{"formula": "Ce₄Mn₄Si₃Ge", "sg": "#107", "xc": "HSEsol", "average volume per atom [Å³ per atom]": 17.9}
{"formula": "Ga₂STe₂", "sg": "#44", "case": "pressure: 4 GPa", "xc": "r2SCAN+D4", "average volume per atom [Å³ per atom]": 25.6}
{"formula": "TaTi₂Mo₃Al₂", "sg": "#5", "xc": "r2SCAN+D3(BJ)-ATM", "average volume per atom [Å³ per atom]": 15.7}
{"formula": "NaZnSeH", "sg": "#166", "case": "-0.75% (112̄0) biaxial strain", "xc": "r2SCAN+SOC", "average volume per atom [Å³ per atom]": 18.1}
{"formula": "MgLaScCd", "sg": "#216", "xc": "DFT (LDA)", "average volume per atom [Å³ per atom]": 24.6}
{"formula": "Cd₃ZnS₃Se", "sg": "#156", "xc": "DFT (r2SCAN)", "average volume per atom [Å³ per atom]": 24.7}
{"formula": "stannous selenide", "sg": "#42", "xc": "rev-vdW-DF2", "average volume per atom [Å³ per atom]": 28.9, "lab value": "SnSe (Fm-3m): volume 27.27 Å³/atom (diffraction)"}
{"formula": "A15 V3Au", "sg": "Pm-3n", "case": "-1.2% biaxial strain in the (001) plane", "xc": "r2SCAN+SOC", "average volume per atom [Å³ per atom]": 13.9, "lab value": "unstrained V3Au (Pm-3m): volume 15.57 Å³/atom (diffraction)"}
{"formula": "Ti₂WAl₃", "sg": "#65", "xc": "DFT (r2SCAN)", "average volume per atom [Å³ per atom]": 15.6}
{"formula": "MgLaAg2", "sg": "R-3m", "xc": "MS-B86bl", "average volume per atom [Å³ per atom]": 24.1}
{"formula": "ScTi₂PtN", "sg": "#140", "xc": "SevenNet-0 (machine-learned potential)", "average volume per atom [Å³ per atom]": 14.9}
{"formula": "Mg2PtSi2", "sg": "P4/mbm", "xc": "r2SCAN+SOC", "average volume per atom [Å³ per atom]": 16.7}
{"formula": "O1-NiO2", "sg": "P-3m1", "xc": "HSE06+D3(BJ)", "average volume per atom [Å³ per atom]": 9.7}
{"formula": "Ca₂AuAg", "sg": "#123", "xc": "MACE-MPA-0 (machine-learned potential)", "average volume per atom [Å³ per atom]": 24.9}
{"formula": "NbCu", "sg": "#123", "xc": "DFT (LDA)", "average volume per atom [Å³ per atom]": 14.0}
{"formula": "LaYSe3", "sg": "Fdd2", "xc": "PET-OMAD-S (machine-learned potential)", "average volume per atom [Å³ per atom]": 31.1}
{"formula": "wurtzite LiF", "sg": "P63mc", "xc": "PET-OMat-S (machine-learned potential)", "average volume per atom [Å³ per atom]": 10.3, "lab value": "LiF (Fm-3m): volume 8.17 Å³/atom (diffraction)"}
{"formula": "GeAs₂Te₄", "sg": "#166", "case": "-2.4% uniaxial strain parallel to [11̄00]", "xc": "DFT (LDA)", "average volume per atom [Å³ per atom]": 26.4}
{"formula": "LiTiRhPb", "sg": "#216", "case": "pressure: 2.5 GPa", "xc": "PET-OMAD-S (machine-learned potential)", "average volume per atom [Å³ per atom]": 15.5}
{"formula": "Sn3GeTe4", "sg": "P3m1", "xc": "rVV10", "average volume per atom [Å³ per atom]": 35.7}
{"formula": "NbTiVSi₆", "sg": "#42", "xc": "hybrid DFT (HSE06)", "average volume per atom [Å³ per atom]": 13.7}
{"formula": "In₆AlAs₆P", "sg": "#160", "xc": "DFT-PBEsol", "average volume per atom [Å³ per atom]": 27.0}
{"formula": "Ta3Sn", "sg": "Pm-3n", "xc": "DFT (LDA)", "average volume per atom [Å³ per atom]": 17.7, "lab value": "volume 18.36 Å³/atom (diffraction)"}
{"formula": "RbBaSrTlI₆", "sg": "#146", "xc": "DFT-PBEsol", "average volume per atom [Å³ per atom]": 49.1}